Computed values

According to DFT-LDA, the (11-20) surface plane of wurtzite aluminum phosphide (17.4 Å thin film) has an electron affinity of 4.11 eV.
At the rVV10 level, a 2D sheet of HfSTe in P3m1 (1 monolayer) shows a computed band gap of 0.00 eV.
At the GGA-PBE level, γ-aluminum hydride (remark: doubtful: it includes the strain energy of another functional's geometry) shows a formation energy of 0.00 eV/atom. Measurements on it find a formation enthalpy of -7.1 kJ/mol (powder, DSC).
At the AM05 level, ditungsten carbide in P-31m shows a density of states within about 0.4 eV of the Fermi level of 0.582 states/eV per atom.
At the r²SCAN level, the (110) surface plane of carbon in Fd-3m (H-passivated thin film, t = 6.3 Å) shows an electron affinity of 0.66 eV.
At the rVV10 level, the (010) surface of SnS in Pnma (6.0 Å film) (remark: doubtful: it includes the strain energy of another functional's geometry) shows a surface energy of 0.58 J/m2.
According to GGA-PBE, the (11-20) surface plane of cesium hexafluorobismuthate in R-3 (8.2 Å thin film) has an ionization potential of 9.60 eV.
According to r²SCAN, the (001) surface plane of MoCo2B4 in Immm (12.4 Å thin film) (remark: doubtful: it includes the strain energy of another functional's geometry) has a surface energy of 2.54 J/m2.
According to MACE-MPA-0 (machine-learned potential), the (11-20) surface plane of 2H-aluminum nitride (7.8 Å thin film) has a surface energy of 2.13 J/m2.
At the GGA-PBEsol level, the neutral point defect V_O (next to 2 Sn) in Ba2TiSnO6 in Amm2 (30-atom cell, μi = μi(pure element)) shows a formation energy of 4.12 eV.
According to GGA-PBEsol, NiO in R-3m has a lattice constant a of 2.923 Å and a lattice constant c of 7.090 Å. In experiments on it, a = 4.18 Å (NaCl type, rhombohedrally distorted).
According to WC, the neutral point defect V_K in K2SbNbO6 in Pmm2 (cell size N_atoms = 40) (remark: doubtful) has a net spin moment of the cell of 0.335 μB and a largest spin moment on one atom of 0.038 μB.
According to SevenNet-l3i5+D3(BJ) (machine-learned potential), the (0001) surface plane of InGaO3 in R-3 (14.1 Å thin film) has a surface energy of 1.31 J/m2.
According to GGA-PBEsol, Zn substituting for Fe (site 3 of 4) in Fe5Ni3 in C222 (under +2% of biaxial strain in the (001) plane ({110} on the underlying cubic axes), 10% Zn) has a density of states within about 0.4 eV of the Fermi level of 0.984 states/eV per atom, a spin polarisation near the Fermi level of -45.03 %, a net spin moment of the cell of 26.21 μB and a largest spin moment on one atom of 2.565 μB.
According to MACE-MPA-0+D3(BJ) (machine-learned potential), In3GaTe2SeS in Cm has a bulk modulus of 26 GPa.
At the PET-OMAD-S (machine-learned potential) level, the neutral point defect V_Be (10-fold site) in Be12Ti in C2/m (26-atom simulation cell, Ti-rich chemical potentials) shows a formation energy of 1.45 eV.
According to PET-OMat-S (machine-learned potential), the (010) surface plane of ZrTiSi4 in Amm2 (3.6 Å thin film) has a surface energy of 1.87 J/m2.
At the GGA-PBEsol level, Mg2LuB6 in Cmmm shows a volume of 10.0 Å³/atom.
At the GGA-PBEsol level, S substituting for C (next to 5 Ta and 1 Ti) in Ta3TiC4 in C2/m (6.25% S) shows a density of states within about 0.4 eV of the Fermi level of 0.315 states/eV per atom.
At the PW91 level, a neutral Mg-on-Li antisite (site 1 of 6) in Li11Mg in P-6m2 (48-atom cell) shows a density of states within about 0.4 eV of the Fermi level of 0.444 states/eV per atom.
At the rVV10 level, the point defect Br_S (site 3 of 3) in zirconium trisulfide in P21/m (+2% biaxial strain in the (001) plane, 1/24 doping) (remark: doubtful) shows a net spin moment of the cell of 0.333 μB and a largest spin moment on one atom of 0.148 μB.
At the r²SCAN level, BAl3P2As2 in P3m1 shows a lattice constant a of 3.777 Å and a lattice constant c of 12.60 Å.
According to optB86b-vdW, pyrite-type PtBi2 in Pa-3 (remark: doubtful: it includes the strain energy of another functional's geometry) has a formation energy of -0.22 eV/atom.
According to optB88-vdW, the point defect Zr_Ta in TaNbCr4 in F-43m (1/4 substitution) has a density of states within about 0.4 eV of the Fermi level of 1.087 states/eV per atom.